Calculated properties

Crystal	Symmetry	Case	observed	Functional	Result
Cr1 O3 Sb1	P4mm, No. 99	-	-	rev-vdW-DF2	mean atomic volume 11.7 Å^3/atom
cubic BaSnO<sub>3</sub>	-	-	volume 13.87 Å³/atom (diffraction)	rigid-ion Morse (force field)	mean atomic volume 14.0 Å^3/atom
CoNiGe2	Pmc21	-	-	DFT (PBE)	calculated band gap E<sub>g</sub> 0.00 eV
Co3Ni2Si10	C2/m	-3% uniaxial strain along [100]	-	DFT-LDA	D(E) averaged from about 0.4 eV below to about 0.4 eV above E<sub>F</sub> 0.213 states/eV per atom; strain energy 9.607 meV/atom; applied uniaxial stress (σ > 0 for tension) -8.522 GPa
ordered Sn<sub>0.5</sub>Ge<sub>0.5</sub>Te	Cm, No. 8	+3.6% shear deformation between [001] and [010]	-	DFT (PBEsol)	strain energy 4.293 meV/atom; shearing stress 1.332 GPa
Sn4ZrSe9Te	P3m1	-	-	PBE+D3(BJ)	D<sub>calc</sub> 6.039 g cm⁻³; average nearest-neighbor distance ⟨d<sub>NN</sub>⟩ 2.733 Å; cell parameter a 3.827 Å; mean bond length between the Sn site and its 6 nearest neighbours 2.749 Å
Na4AgCl5	Immm	-	-	DFT (PBE)	first-shell Na bond distance (max.) 2.853 Å
WMo6C7	P-6m2	+1.6% biaxial strain in the (11-20) plane, other dimensions held	-	r2SCAN meta-GGA	calculated band gap E<sub>g</sub> 0.00 eV